Within PBE, Pb₂ZrTiO₆ (space group Fm3̄m) is found to have a cell length a of 8.148 Å, a density of 7.975 g/cm³ and a ⟨d_NN⟩ of 2.170 Å.

beta-Cu2P2O7 (space group C2/m) (at 3 GPa) was studied in PBE (remark: doubtful), where its volume per atom equals 11.1 Å³ per atom. Experimentally, Cu2P2O7 (C2/m) at ambient pressure has a volume of 10.91 Å³/atom (diffraction).

Within SCAN, CrAl₃O₆ (space group R3) (pressurized to 1.5 GPa) (remark: doubtful: the k-points may have missed a band edge, or a crossing of bands) is found to have an electron band mass of 3.06 m_e.

Within PET-MAD-S 1.6 (machine-learned potential), TiWN (space group Cm) is found to have a volume per atom of 12.0 Å³ per atom.

hcp Ni (-1.5% equibiaxial strain in (0001)) was studied in PBEsol (remark: without LO-TO splitting), where its highest phonon wavenumber at q = 0 (without LO–TO splitting) equals 307 cm⁻¹.

BAlN₂ (space group C2) was studied in SevenNet-0 (machine-learned potential), where its ΔE_f equals -1.13 eV atom⁻¹.

Within r2SCAN+rVV10, La2PdCoSi4 (space group Amm2) is found to have a computed electronic band gap of 0.00 eV.

Within SevenNet-0 (machine-learned potential), CoZrP₂ (space group P4/nmm) is found to have a volume per atom of 14.5 Å³ per atom.